Calculated properties

Within DFT (r2SCAN), ordered In0.5Ga0.5Sb(100) surface [Pmn21, orthorhombic] (6.7 Å slab) is found to have a mean distance to the nearest neighbour of 2.696 Å, a distance between the film's outermost nuclei of 5.166 Å and a shortest distance between two atoms of 2.628 Å. Within rSCAN, a freestanding sheet of Sn2Ge6S3Se5 [Pm, monoclinic] (1 ML) is found to have an ionization energy of 4.89 eV. Within DFT (LDA), neutral Au(Ag) in L12 AgAu3 (cell size N_atoms = 32) is found to have a density of states within about 0.4 eV of the Fermi level of 0.285 states/eV per atom. titanium disulfide [P-3m1, trigonal] was studied in optB86b-vdW, where its mean Fermi velocity equals 3.369 10⁵ m/s. HfO2 [Pca21] was studied in DFT (r2SCAN) (remark: doubtful: it includes the strain energy of another functional's geometry), where its formation energy equals -3.91 eV/atom. Experiment gives HfO2 (phase not stated) a formation enthalpy of -1118 kJ/mol (298 K). A freestanding sheet of CdGeBr6 was studied in DFT (r2SCAN), where its mean electron effective mass equals 2.56 m_e. HfZrS2O2 [Cmmm] was studied in DFT (PBE) (remark: doubtful: the cell and its end members may not have kept one structure), where its energy of mixing from HfZrO4 and HfZrS4 in the Cmmm structure equals 104.4 meV/atom. A neutral B interstitial in CaIrO3 [Cmcm] (30-atom cell, from the pure elements) was studied in DFT (PBEsol), where its formation energy equals -0.77 eV. Within DFT (PBE), a neutral Te vacancy (next to 3 W) in TaW3S6Te2 [P3m1] (36-atom cell) (remark: doubtful) is found to have a density of states within about 0.4 eV of the Fermi level of 0.264 states/eV per atom. fcc copper was studied in DFT (PBEsol), where its volume equals 11.3 Å³/atom. In experiments on it, the volume is 11.81 Å³/atom (diffraction). sodium tetrasulfide(110) surface [I-42d, tetragonal] (3.4 Å slab) was studied in HSE06@PBE, where its electron affinity equals 2.51 eV. PtZrSi2(100) surface [Pmn21, orthorhombic] (8.1 Å slab) was studied in DFT (r2SCAN) (remark: doubtful: it includes the strain energy of another functional's geometry), where its surface energy equals 1.17 J/m2. Ga2In2SSe3 [P3m1, trigonal] was studied in PBE+D3(BJ), where its bulk modulus equals 29 GPa. Within SCAN, ZrTi2TaSi8 [Pmm2] is found to have a formation energy of -0.47 eV/atom. Within DFT (PBE), PbSi3C2Ge2 [Pm, monoclinic] is found to have a density of states within about 0.4 eV of the Fermi level of 0.223 states/eV per atom. Within DFT (PBE), SnHfGe2O8 [C222, orthorhombic] is found to have a lattice constant a of 5.499 Å, a lattice constant b of 10.01 Å and a lattice constant c of 5.500 Å. Within DFT (r2SCAN), chalcopyrite zinc tin antimonide(110) surface (6.7 Å slab) is found to have a calculated band gap of 0.00 eV. Experimentally, bulk ZnSnSb2 (chalcopyrite, I-42d) has a band gap of 0.4 eV. ordered Ga0.5Al0.5(010) surface [Cm, monoclinic] (8.9 Å slab) was studied in DFT (PBE), where its calculated band gap equals 0.00 eV. Within DFT (PBEsol), neutral V(Zn) in ordered Mg0.5Zn0.5O [P3m1, trigonal] (+2% biaxial strain in the (0001) plane, 36-atom supercell) is found to have a net spin moment of the cell of 2 μB and a largest spin moment on one atom of 0.230 μB. Within PBEsol+D3(BJ), a freestanding sheet of BiSbS3 [P21/m, monoclinic] (1 ML) is found to have an ionization energy of 5.95 eV. Within hybrid DFT (HSE06), hexagonal indium nitride(10-10) surface (12.3 Å slab) is found to have a calculated smallest direct gap of 0.911 eV. When bulk InN (wurtzite, P63mc) is measured, the band gap is 0.69 eV (298 K). CdZnSiGeO6 [R3, rhombohedral] was studied in DFT (PBEsol), where its density equals 6.573 g/cm³, its mean distance to the nearest neighbour equals 1.877 Å, its lattice constant a equals 5.061 Å, its lattice constant c equals 12.80 Å, its mean distance from Zn to its 3 nearest neighbours equals 2.018 Å and its mean distance from Cd to its 3 nearest neighbours equals 2.140 Å. Within vdW-DF-cx, MoTaV2C4(010) surface [C2/m, monoclinic] (4.5 Å slab) (remark: doubtful: it includes the strain energy of another functional's geometry) is found to have a surface energy of 3.59 J/m2. C(N) (next to 6 Zr) in Zr5HfN6 [C2/m, monoclinic] (with 16.7% carbon) was studied in DFT (r2SCAN), where its lattice constant a equals 16.89 Å, its lattice constant b equals 3.249 Å, its lattice constant c equals 5.639 Å, its mean distance from the doped site to its 6 nearest neighbours equals 2.285 Å and its change in volume per atom equals 1.479 %. Within DFT (PBEsol), ordered Sc0.5In0.5N(110) surface [P4/mmm, tetragonal] (4.6 Å slab) is found to have a surface energy of 1.03 J/m2. Ta(Nb) in Heusler AlRu2Nb (1 of 8 replaced) was studied in DFT (LDA) (remark: doubtful: it includes the strain energy of another functional's geometry), where its substitution energy equals -0.39 eV. O(F) (site 5 of 5) in Zr2CoNaF11 [C2/m, monoclinic] (with 9.09% oxygen) was studied in LDA+U, where its net spin moment of the cell equals 4 μB and its largest spin moment on one atom equals 3.166 μB. O(N) in willemite-II silicon nitride [I-43d, cubic] (1 of 16 replaced) was studied in r2SCAN+D4, where its calculated widest gap near the Fermi level equals 4.127 eV and its calculated gap between filled and empty levels equals 0.000 eV. Experimentally, undoped Si3N4 (c (cubic), Fd-3m) has a band gap of 4.8 eV. Within DFT (PBEsol), Ga3N2As(100) surface [Imm2, orthorhombic] (5.1 Å slab) is found to have a surface energy of 1.03 J/m2. A neutral Ge-on-Pd antisite in Heusler LiPd2Ge [Fm-3m] (32-atom cell) was studied in DFT (PBEsol), where its density of states within about 0.4 eV of the Fermi level equals 0.366 states/eV per atom. Within PBE0@PBE, HfSiC2 [R3m, rhombohedral] is found to have a calculated widest gap near the Fermi level of 2.706 eV and a calculated gap between filled and empty levels of 2.706 eV. Within DFT (PBE), neutral Ta(Sb) (site 1 of 2) in Mn3Ta3Sb2 [Pmm2, orthorhombic] (32-site supercell, all Δμ = 0 relative to the elemental phases) is found to have a formation energy of 0.08 eV.